First-principles data

According to DFT (r2SCAN), Ca₂RuO₄ (dicalcium ruthenate) in Cmce (biaxial ε∥ = -1%, (001) plane) has a D(E) averaged from about 0.4 eV below to about 0.4 eV above EF of 0.228 states/eV per atom, an electron spin polarization in an energy window around EF of -81.75 %, a maximum site-projected spin moment of 1.452 μB, a strain-induced change in total energy of 1.906 meV/atom and a mean in-plane stress σ∥ (positive = tensile) of -2.354 GPa. When Ca2RuO4 (Pbca) is measured, the ordered moment is 1.3 μB (for Ru, by neutron diffraction, on a powder).